Q: What does TASK give for Ba2RuSnO6 (P4/mmm)?
A: The density of states within about 0.2 eV of the Fermi level is 0.178 states/eV per atom.

Task: estimate the r²SCAN result for Ta3Cu2Al3 (P3m1).
Answer: density of states within about 0.2 eV of the Fermi level 0.382 states/eV per atom

Q: What does GGA-PBEsol give for In3AlN3As (No. 8)?
A: The density of states within about 0.2 eV of the Fermi level is 0.120 states/eV per atom.

Task: estimate the r²SCAN result for Y4AgAl3 (No. 47) (on the lattice of Sc4AgAl3).
Answer: density of states within about 0.2 eV of the Fermi level 0.522 states/eV per atom

Q: What does GAM give for TiWIrAl3 (No. 38)?
A: The density of states within about 0.2 eV of the Fermi level is 0.602 states/eV per atom.

Q: What does r2SCAN+SOC give for CaFe2As2 (No. 164) (remark: not the ground state)?
A: The density of states within about 0.2 eV of the Fermi level is 0.538 states/eV per atom, the largest spin moment on one atom is 2.984 μB and the largest orbital moment on one atom, in size is 0.061 μB.
Experiment gives CaFe2As2 (orthorhombic low-temperature phase, Fmmm) an ordered moment of 0.8 μB (single crystal, for Fe, neutron diffraction).

Task: estimate the HSE result for Ti6O (No. 162) (+3.6% uniaxial strain along [0001]).
Answer: density of states within about 0.2 eV of the Fermi level 0.487 states/eV per atom, energy relative to the unstrained cell 16.19 meV/atom and uniaxial stress, positive in tension 9.518 GPa

Task: estimate the HSE result for ScHf2Rh3 (No. 123).
Answer: density of states within about 0.2 eV of the Fermi level 0.556 states/eV per atom

Task: estimate the r²SCAN result for HfTiC (No. 69).
Answer: density of states within about 0.2 eV of the Fermi level 0.449 states/eV per atom, Drude plasma energy (mean over directions) 4.474 eV and resistivity times mean free path, ρλ (mean over directions) 12.57 10⁻¹⁶ Ω m²

Q: What does vdW-DF-cx give for BaNi2Si (No. 59)?
A: The density of states within about 0.2 eV of the Fermi level is 0.491 states/eV per atom.

Q: What does M06-SX give for Sc2S (P-3m1)?
A: The density of states within about 0.2 eV of the Fermi level is 0.658 states/eV per atom.

Q: What does sX-LDA give for Hf2MoPd (No. 225)?
A: The density of states within about 0.2 eV of the Fermi level is 0.396 states/eV per atom and the mean Fermi velocity is 4.937 10⁵ m/s.